{"formula": "monoclinic Cu1 Ga1 S1 Te1", "sg": "No. 9", "xc": "DSH", "calculated lowest direct band-gap energy E_dir [eV]": 1.991}
{"formula": "triclinic C17H15NO4", "sg": "No. 1", "case": "+2% biaxial strain parallel to (001)", "xc": "B3LYP", "calculated lowest direct band-gap energy E_dir [eV]": 3.704}
{"formula": "monoclinic La1 Mo1 N3", "sg": "No. 11", "xc": "PBEsol0", "calculated lowest direct band-gap energy E_dir [eV]": 3.040}
{"formula": "C2H7N3O2", "sg": "P-1", "case": "-2.4% biaxial strain in the (010) plane", "xc": "r2SCAN+D3(BJ)", "calculated lowest direct band-gap energy E_dir [eV]": 3.978}
{"formula": "monoclinic Bi2 Se2 Te1", "sg": "No. 12", "xc": "vdW-DF2", "calculated lowest direct band-gap energy E_dir [eV]": 0.409, "measured": "Bi2 Se2 Te1 (alloy, R-3m): band gap = 0.25 eV (ARPES at 10-80 K)"}
{"formula": "monoclinic Cd1 Li2 Te2", "sg": "No. 11", "case": "1 GPa", "xc": "hybrid DFT (HSE06)", "calculated lowest direct band-gap energy E_dir [eV]": 1.534}
{"formula": "Cd3Zn2Te5", "sg": "Cm", "xc": "vdW-DF2", "calculated lowest direct band-gap energy E_dir [eV]": 0.766, "measured": "Zn0.40Cd0.60Te (alloy, F-43m): band gap = 1.84 eV (film, 4.5 K, exciton photoluminescence plus binding energy)"}
{"formula": "triclinic C13H12N2O2", "sg": "No. 2", "xc": "DSH", "calculated lowest direct band-gap energy E_dir [eV]": 5.377}